DFT results

K1 La1 Rb1 Te4 Y1 in P2/m, No. 10 (biaxial ε∥ = +0.8%, (001) plane) was studied in r2SCAN (remark: without LO-TO splitting), where its highest zone-center phonon equals 161 cm⁻¹.
Cs2GeCl5Br in I4mm (+1.6% uniaxial strain along [110]) was studied in PBEsol, where its volume equals 30.5 Å³ per atom.
Within PBEsol, La2AgSi in Fm-3m is found to have a volume of 25.4 Å³ per atom.
Within PBEsol, Au1 Cu1 Pt1 Ti1 in I4̄m2, No. 119 is found to have an elastic constant C13 of 164.6 GPa, an elastic constant C33 of 287.4 GPa, an elastic constant C44 of 91.46 GPa, a Drude plasma energy (mean over directions) of 1.861 eV, a Drude plasma energy (in the basal plane) of 2.080 eV and a Drude plasma energy (along c) of 1.315 eV.
Ni1 V5 in P2/m, No. 10 (biaxial ε∥ = +1.5%, (001) plane) was studied in r2SCAN, where its density of states within about 0.2 eV of the Fermi level equals 1.203 states/eV per atom.
CoZn2Al6 in P-62m was studied in SevenNet-0 (machine-learned potential) (remark: doubtful: it relaxed to a cell whose proportions differ from the given one's by over 8%), where its shear modulus (Hill average) equals 2.81 GPa, its Young's modulus (Hill average) equals 8.31 GPa, its elastic constant C11 equals 108.3 GPa, its elastic constant C12 equals 93.25 GPa, its elastic constant C13 equals 63.58 GPa and its elastic constant C33 equals 53.24 GPa.
Within r2SCAN, Cu1 O3 Ta1 in C2/m, No. 12 (remark: without LO-TO splitting) is found to have a highest zone-center phonon of 924 cm⁻¹.
Ba4 Bi4 In1 Tl3 in Cm, No. 8 was studied in PET-OMat-S (machine-learned potential), where its shear modulus (Hill average) equals 12.21 GPa, its Young's modulus (Hill average) equals 31.24 GPa, its Poisson's ratio (Hill average) equals 0.279, its longitudinal speed of sound in a polycrystal equals 2.385 km/s, its transverse speed of sound in a polycrystal equals 1.320 km/s and its elastic Debye temperature equals 126.2 K.
P2 Sc1 Zr1 in R3̄m, No. 166 was studied in r2SCAN, where its formation energy equals -1.64 eV per atom.
zinc-blende GaSb was studied in optB86b-vdW (remark: without LO-TO splitting), where its highest zone-center phonon equals 215 cm⁻¹. Measurements on GaSb (F-43m) find a highest zone-centre phonon of 226 cm⁻¹ (by Raman scattering, on a bulk sample).
Within PBEsol, ordered YAl₀.₂₅Ga₀.₇₅O₃ in P1̄, No. 2 is found to have a bulk modulus of 196 GPa.
Within r2SCAN, K2NiF4-type Rb₂ZnF₄ in I4/mmm, No. 139 is found to have a volume of 16.7 Å³ per atom.